rhombohedral KBrF6 (R-3)
functional: PET-MAD-S 1.6 (machine-learned potential)
mean atomic volume: 14.5 Å³ per atom

tetragonal SnCdLi2S4 (I-42m)
functional: HISS
mean atomic volume: 22.4 Å³ per atom
measured: SnCdLi2S4 (Pmn21): volume 22.48 Å³/atom (296 K, diffraction)

orthorhombic ZrZn2O4 (Pbam)
functional: DFT (PBEsol)
mean atomic volume: 11.7 Å³ per atom

trigonal HgCl2 (P3m1)
functional: rVV10
mean atomic volume: 26.0 Å³ per atom
measured: HgCl2 (Pnma): volume 27.37 Å³/atom (diffraction)

CdInBiTe (R3m)
functional: DFT (PBEsol)
mean atomic volume: 36.1 Å³ per atom

orthorhombic CuIrWV (Pmmm)
functional: PET-OMat-S (machine-learned potential)
mean atomic volume: 13.9 Å³ per atom

tetragonal GaBP2 (P-4m2), under biaxial strain of +1.2% in the (110) plane
functional: PET-OMat-S (machine-learned potential)
mean atomic volume: 16.1 Å³ per atom

orthorhombic Ag4HfY (Cmmm)
functional: SCAN
mean atomic volume: 19.3 Å³ per atom

PtAl (C2/m)
functional: PET-OMAD-S (machine-learned potential)
mean atomic volume: 14.5 Å³ per atom

hexagonal Zr2Hf (P6/mmm), under biaxial strain of -0.5% in the (0001) plane
functional: SevenNet-l3i5 (machine-learned potential)
mean atomic volume: 22.5 Å³ per atom

B20 NiSi (P2_13), under biaxial strain of -2% in the (001) plane
functional: SCAN+rVV10
mean atomic volume: 10.8 Å³ per atom
measured: unstrained NiSi (Pnma): volume 12.15 Å³/atom (diffraction)

rhombohedral MoNa3O3F3 (R3)
functional: DFT (r2SCAN)
mean atomic volume: 13.1 Å³ per atom
measured: volume 13.31 Å³/atom (diffraction)

orthorhombic Cu2CdBaO4 (Cmmm)
functional: DFT (PBEsol)
mean atomic volume: 15.6 Å³ per atom

cubic PdFe4Zr (F-43m)
functional: MS1
mean atomic volume: 13.6 Å³ per atom

orthorhombic Zn2Mg3O5 (Immm)
functional: DFT (PBEsol)
mean atomic volume: 9.5 Å³ per atom

rhombohedral Al2In5As4P3 (R3m)
functional: DFT (PBEsol)
mean atomic volume: 25.4 Å³ per atom

orthorhombic InZnSrSi2 (Imm2)
functional: DFT (PBEsol)
mean atomic volume: 21.0 Å³ per atom

Ag3Al5 (Amm2)
functional: r²SCAN+SOC
mean atomic volume: 16.4 Å³ per atom

tetragonal AlAgTe2 (I-42d)
functional: DFT (PBEsol)
mean atomic volume: 29.9 Å³ per atom
measured: volume 29.31 Å³/atom (diffraction)

hexagonal GaNiPtSc (P-6m2)
functional: DFT (PBEsol)
mean atomic volume: 15.5 Å³ per atom

GeTiO4 (Cmmm)
functional: DFT (r2SCAN)
mean atomic volume: 9.9 Å³ per atom

trigonal Cu2TlNaTe2 (P-3m1)
functional: PET-OMAD-S (machine-learned potential)
mean atomic volume: 25.0 Å³ per atom

orthorhombic TiNbTaN3 (Amm2)
functional: PET-OMAD-S (machine-learned potential)
mean atomic volume: 10.3 Å³ per atom

trigonal Cd5MgS3Se3 (P3m1)
functional: DFT (r2SCAN)
mean atomic volume: 26.6 Å³ per atom